- Cd2 Pb1 S1 Se2 in P3̄m1, +3.6% biaxial strain in the (0001) plane, other dimensions held: PET-MAD-S 1.6 (machine-learned potential) lowest ω_opt(Γ) (< 0 if imaginary) -63.88 cm^-1
- Bi2 Se3 in Pnma, at 1.5 GPa: LDA longest Bi bond length in the first coordination shell 3.265 Å, volumetric strain -3.149 %
- ordered Cd₀.₂Zn₀.₈Se in I4̄m2, +2.4% biaxial strain in the (001) plane, other dimensions held: LDA hole effective mass (harmonic mean over directions) 0.175 m₀, elastic strain energy 11.39 meV per atom, mean in-plane stress σ_∥ (positive = tensile) 3.153 GPa
- Al4 Mg1 O8 Zn1 in Cm, +1.5% biaxial strain in the (001) plane: r²SCAN longest Al bond length in the first coordination shell 2.035 Å, relative change in the (001) interplanar spacing -1.477 %
- Cd1 In1 Se1 Te1 in P4/mmm: PBE+D4 computed band gap E_g 0.00 eV
- Li2BiAsF12 in P-1, -0.5% uniaxial strain along [001]: vdW-DF conduction-band effective mass 2.11 m₀
- Fe1 Ru1 S4 in P2/m: SevenNet-l3i5 (machine-learned potential) Voigt–Reuss–Hill shear modulus 65.38 GPa, Hill-averaged Young's modulus 171.1 GPa, Poisson's ratio (Voigt–Reuss–Hill average) 0.308, aggregate compressional wave velocity V_P 6.580 km/s, aggregate shear-wave velocity V_S 3.463 km/s, Debye temperature (elastic) 473.0 K
- SnSe, sheet, +1% biaxial strain in its plane: GGA-PBEsol mean nearest-neighbor separation 2.679 Å, vertical distance between the top and bottom atoms 2.690 Å, minimum distance from Sn to its nearest neighbors 2.679 Å
- ordered Ge₀.₅Si₂.₅N₄ in R3̄m, at 9 GPa: GGA-PBEsol (remark: doubtful) hole effective mass (harmonic mean over directions) 1.061 m₀
- Cd1 Cr6 Ge1 in Pm3̄, +1.6% biaxial strain in the (001) plane: GGA-PBEsol density 8.134 g/cm³, mean nearest-neighbor separation 2.221 Å, minimum distance from Cr to its nearest neighbors 2.069 Å, longest Cr bond length in the first coordination shell 2.143 Å, relative change in the (001) interplanar spacing -1.025 %
- In6PNAs2Sb2 in Cm, +2.4% shear strain between [100] and [010]: GGA-PBEsol computed band gap E_g 0.00 eV
- Al1 C1 Na3 Se1 in Ima2, +1% biaxial strain in the (001) plane: WC computed minimum direct energy gap 0.905 eV
- K5 Mn3 O6 in I4̄2d: PBE+U lattice parameter a 8.685 Å, c lattice constant 14.35 Å
- Al1 As2 In6 P5 in R3m, +3% biaxial strain in the (0001) plane, other dimensions held: LAK conduction-band effective mass 0.09 m₀
- sinoite (Si₂N₂O): GGA-PBEsol lowest ω_opt(Γ) (< 0 if imaginary) 175.4 cm^-1, average ε_∞ 3.392
- Ni1 O1 in Fm3̄m: GGA-PBE (remark: not the ground state) Voigt–Reuss–Hill shear modulus 67.96 GPa, Hill-averaged Young's modulus 181.4 GPa, single-crystal elastic constant C11 288.6 GPa, single-crystal elastic constant C12 129.8 GPa, single-crystal elastic constant C44 61.26 GPa, maximum spin magnetic moment on a single atom 1.623 μ_B [measured: shear modulus = 90.8 GPa (at 298 K, from the elastic constants), Young's modulus = 220 GPa (298 K, fully dense), C11 = 271 GPa (298 K, ultrasonic), C12 = 125 GPa (NaCl-type, 296 K), C44 = 105 GPa, ordered moment = 1.94 μB (for Ni, at 2 K, by neutron diffraction, on a powder)]
- Na2LiAlH6 in Fm-3m, -1% uniaxial strain along [110]: PET-OMAD-S (machine-learned potential) elastic strain energy 0.217 meV per atom, applied uniaxial stress (σ > 0 for tension) -0.726 GPa
- ZrSn3S8, sheet, +1.5% uniaxial strain in its plane, at right angles to a shortest lattice vector: PBE0@PBE electron affinity χ 5.34 eV
- Fe4 Mn1 Ni3 Pt2 in Pm: GGA-PBE minimum distance from Ni to its nearest neighbors 2.519 Å, longest Ni bond length in the first coordination shell 2.693 Å
- cinnabar HgTe in P3₁21, at 3 GPa: PW91 lowest ω_opt(Γ) (< 0 if imaginary) 34.70 cm^-1
- B1 N1 in P6̄m2, +4.5% biaxial strain in the (0001) plane: GW (G0W0@PBE) computed band gap E_g 5.56 eV [measured: unstrained B1 N1 (P-6m2): optical gap = 6.04 eV (deep-UV cryogenic micro-photoluminescence of the exciton)]
- Li3 Mn3 O8 Sb1 in C2/m, +2.4% biaxial strain in the (001) plane: MACE-MPA-0 (machine-learned potential) atomic volume 11.6 A^3/atom
- Bi1 Ge2 S5 Sb1 in Cm: GGA-PBEsol atomic volume 23.1 A^3/atom
- Ca1 Cd1 Li4 Sn2 in R3̄m: PBE+rVV10L D(E) averaged from about 0.2 eV below to about 0.2 eV above E_F 0.266 states/eV per atom
- C1 Hf2 N1 in P4/mmm: PET-OMat-S (machine-learned potential) Voigt–Reuss–Hill shear modulus 175.6 GPa, Hill-averaged Young's modulus 426.1 GPa, single-crystal elastic constant C11 473.2 GPa, single-crystal elastic constant C12 162.7 GPa, single-crystal elastic constant C13 105.8 GPa, single-crystal elastic constant C33 534.9 GPa
- Ba3HfTi2O9 in Cm: GGA-PBEsol minimum distance from Ba to its nearest neighbors 2.810 Å, longest Ba bond length in the first coordination shell 2.914 Å
- In6NBr3 in Fm-3m: PET-OMat-S (machine-learned potential) atomic volume 36.0 A^3/atom
- Al2 Ga1 In3 Sb6 in P4̄m2: GGA-PBE computed band gap E_g 0.23 eV
- MgScAlO4 in R3m, at 4 GPa: rigid-ion Morse (force field) lowest ω_opt(Γ) (< 0 if imaginary) 149.0 cm^-1
- Pt1 Se4 Zr1 in P3̄m1: PBE+D3(BJ) D(E) averaged from about 0.4 eV below to about 0.4 eV above E_F 0.183 states/eV per atom
- willemite-II Si₃N₄, at 15 GPa: PET-MAD-S 1.6 (machine-learned potential) atomic volume 9.1 A^3/atom [measured: Si3N4 (P63/m) at ambient pressure: volume = 10.40 Å³/atom (295 K, diffraction)]
- Nb1 P1 in I4₁md, -2% uniaxial strain along [110]: WC lowest ω_opt(Γ) (< 0 if imaginary) 186.3 cm^-1